1. ordered CdTe0.75Se0.25 (space group R3m): PBEsol bulk modulus 51 GPa
2. PdIrSi2 (space group Pmc2_1): LDA formation energy -0.7 eV per atom
3. CeZn5 (space group P6/mmm), -1.2% biaxial strain in the (11-20) plane: PBEsol largest spin moment on one atom 0.436 μB, energy relative to the unstrained cell 2.607 meV/atom, mean in-plane stress, positive in tension -1.853 GPa
4. CuCo (space group P2/m): r2SCAN magnetic moment 0.9 μB per atom
5. SnFeCu2S4 (space group Fmm2), (100) plane strained biaxially by +1.5%: LDA magnetic moment 0.0 μB per atom
6. Sn3Se2S4 (space group P-1): PBE+D3(BJ) formation energy -0.5 eV per atom
7. VOCl, sheet, -1% biaxial strain in its plane: r²SCAN+rVV10 calculated band gap 0.2 eV
8. Zn3S2Te (space group I-4m2), -4.5% biaxial strain in the (001) plane: r2SCAN lowest optical phonon at the zone centre (negative if imaginary) 58.48 cm⁻¹
9. Ni3IrFe2B6 (space group Amm2): PBEsol magnetic moment 0.2 μB per atom
10. MnCoSb (space group I-4m2): WC (remark: not the ground state) magnetic moment 0.0 μB per atom; vs experimental value: MnCoSb (Fm-3m superstructure of C1b): saturation moment per atom = 1.27 μB (stoichiometric bulk sample)
11. Zn3CdMg2Se6 (space group P3m1), (11-20) plane strained biaxially by +0.5%: WC volume 25 Å³ per atom
12. NbLaO4 (space group P-4m2), fixed YNbO4 cell: PBE calculated smallest direct gap 1.300 eV; vs experimental value: unstrained NbLaO4 (monoclinic fergusonite, C2/c): band gap = 4.35 eV (powder, UV-vis diffuse reflectance)
13. GaAlPSb (space group P3m1): MACE-MPA-0 (machine-learned potential) shear modulus (Hill average) 30.91 GPa, Young's modulus (Hill average) 79.39 GPa, elastic constant C11 97.29 GPa, elastic constant C12 43.17 GPa, elastic constant C13 35.72 GPa, elastic constant C33 130.0 GPa
14. Pb2F2ClBr (space group P4mm), -1.5% [100] uniaxial strain: optB86b-vdW electron effective mass 0.46 electron masses
15. NbHfO4 (space group P-4m2): PBEsol density of states within about 0.2 eV of the Fermi level 0.642 states/eV per atom
16. A15 SnNb3 (space group Pm-3n): PBEsol volume 18 Å³ per atom; vs experimental value: volume = 18.42 Å³/atom (diffraction)